Simulation summary

## Sr₂Pt₄CuAl₃ intermetallic in P4̄m2, Ni replacing Cu (NiCu), 1 of 4 replaced
hybrid DFT (HSE06) results
density of states N(E) averaged over approximately EF ± 0.4 eV: 0.382 states/eV per atom

## (112̄0) ordered Rb₀.₅Na₀.₅HgBr₃ surface in R3̄, 3.6 Å thick film
PBEsol+D3 results
remark: doubtful: the cells may differ in a second way, such as a distortion that only some of them made, so their differences needn't come from the stated change
ionization potential: 6.3 eV

## IrRuCo₂Ni₄Al₈ in Fmm2
DFT-PBEsol results
remark: doubtful
net spin moment: 0.0 μB per atom

## CuPdAu₁₀ intermetallic in C2/m
PET-MAD-S 1.6 (machine-learned potential) results
E_f: 0.0 eV/atom

## ordered CaPb₂TeSe₁.₅S₀.₅ in Pmmm
PET-OMat-S (machine-learned potential) results
E_f: -0.9 eV/atom

## Ta₂NbSbO₁₀ in Cm, neutral missing O atom (VO) (site 5 of 8), 28-atom cell, chemical potentials of the pure elements
DFT (r2SCAN) results
remark: doubtful: it includes the strain energy of another functional's geometry
E_f: 2.4 eV

## NiPd5InSn in Amm2
DFT (r2SCAN) results
average volume per atom: 16 Å3/atom

## TiGe₃O₈ in P2/m, neutral O self-interstitial (Oᵢ), 48-atom cell, chemical potentials of the pure elements
r²SCAN+D3(BJ) results
E_f: 2.7 eV

## In3GaTe2Se2, sheet
hybrid DFT (HSE06) results
remark: doubtful
ionization potential: 6.1 eV

## double perovskite LiLa₂SbO₆, neutral H interstitial (Hᵢ), 40-atom cell, chemical potentials of the pure elements
GAM results
remark: doubtful: it includes the strain energy of another functional's geometry
E_f: 2.1 eV

## lanthanum iron germanide La₂FeGe₄ in Amm2
hybrid DFT (HSE06) results
density of states N(E) averaged over approximately EF ± 0.2 eV: 0.272 states/eV per atom
spin polarisation near the Fermi level: -11.02 %
largest on-site spin moment: 2.643 μ_B

## Sr₄Zn₃SF₁₃ in Pm, dopants on nearby sites
r²SCAN+rVV10 results
remark: doubtful: the reference from which the result counts may be unsound
E_int of the pair (< 0 for attraction): -1.144 eV

## NiBi₃ intermetallic in Pnma, (010) surface plane, 4.1 Å thick film
DFT (r2SCAN) results
remark: doubtful: the k-mesh, or the interpolation on it, may be too coarse
electron work function: 4.1 eV

## NbCoAs in Pnma, (010) surface, 5.6 Å film
vdW-DF2 results
remark: doubtful: it includes the strain energy of another functional's geometry
surface energy: 1.3 J m⁻²

## ordered Mg₀.₅Zn₀.₅Hf₀.₅Zr₀.₅ in P4mm
PET-OMat-S (machine-learned potential) results
average volume per atom: 21 Å3/atom

## calcium gold tin germanide Ca₃AuSn₃Ge₂ in P6̄2m, (101̄0) surface plane, 19.6 Å thick film
DFT-PBEsol results
electron work function: 3.1 eV

## calcium platinum palladium silicide Ca₂PtPd₃Si₄ in P4̄m2, neutral Pt-on-Si antisite (PtSi) (site 1 of 3), 40-site supercell
DFT-PBEsol results
density of states N(E) averaged over approximately EF ± 0.4 eV: 0.475 states/eV per atom

## double perovskite MgLa₂ZrO₆
hybrid DFT (HSE06) results
E_f: -3.4 eV/atom

## USbAsO6 in Cm, sheet, 1 layer
SevenNet-l3i5+D3(BJ) (machine-learned potential) results
cleavage energy Ecl: 0.7 J m⁻²

## La₆SbBi₃As₂ in C2
DFT (r2SCAN) results
remark: doubtful: it includes the strain energy of another functional's geometry
alloy formation enthalpy from the C2/m parent compounds La₆SbBi₅ and La₆SbAs₅: 25.39 meV/atom

## MoAgCl6 in R-3, Nb substituting for Mo, 1 in 4
BEEF-vdW results
remark: doubtful: it includes the strain energy of another functional's geometry
energy of substitution: -2.7 eV

## ordered TaW₀.₂Mo₀.₈ in P4/mmm
DFT (r2SCAN) results
density of states N(E) averaged over approximately EF ± 0.2 eV: 0.693 states/eV per atom

## ordered Hg₀.₅Zn₀.₅S₀.₇₅Se₀.₂₅ in Cm
DFT-PBEsol results
remark: without LO-TO splitting
top zone-centre optical mode: 308 cm^-1

## ZrFe4Si2 in P42/mnm
DFT (r2SCAN) results
density of states N(E) averaged over approximately EF ± 0.4 eV: 0.651 states/eV per atom
spin polarisation near the Fermi level: -21.16 %
largest on-site spin moment: 2.501 μ_B

## SrLa4Pt4 in I4/m, (100) surface, 4.8 Å film
DFT (r2SCAN) results
surface energy: 0.7 J m⁻²

## rubidium strontium antimonide RbSrSb in P4/nmm, (100) surface plane, 8.4 Å thick film
DFT (LDA) results
remark: doubtful: it includes the strain energy of another functional's geometry
surface energy: 0.4 J m⁻²

## Sr₂PdCu₃Sn₄ intermetallic in P4̄m2, neutral Pd-on-Sn antisite (PdSn) (site 2 of 3), 30-site supercell
DFT-PBEsol results
density of states N(E) averaged over approximately EF ± 0.4 eV: 0.436 states/eV per atom

## TiV3 in Cmcm, (110) surface, 9.9 Å film
DFT (r2SCAN) results
surface energy: 2.4 J m⁻²

## Co₂Ni₃ intermetallic in R3̄m, (101̄1) surface plane, 8.4 Å thick film
PBEsol+DMFT results
theoretical bandgap energy: 0.0 eV

## IOF₃ in P2₁2₁2₁, Sn replacing I (SnI), 25% Sn substitution
DFT (LDA) results
total spin moment ms of the cell: 1 μ_B
largest on-site spin moment: 0.198 μ_B

## barium scandium tantalum oxide Ba₂ScTaO₆ in P4/mmm
HISS results
theoretical largest energy gap near the Fermi level: 5.224 eV
theoretical energy gap between occupied and unoccupied states: 5.224 eV
experimental value: Ba2ScTaO6 (Fm-3m): band gap 4.66 eV (powder, diffuse reflectance)

## Ge₈SiC in Imm2, neutral missing Ge atom (VGe) (site 7 of 8), 50-site supercell
DFT (r2SCAN) results
density of states N(E) averaged over approximately EF ± 0.4 eV: 0.095 states/eV per atom